Measurements on unstrained Br3RbV (P63/mmc) find a volume of 29.85 Å³/atom (diffraction). We ran DFT (PBEsol) on hexagonal Br3RbV (#194) (under uniaxial strain of +0.75% in the [1-100] direction) and found that its average volume per atom is 30 Å³ per atom.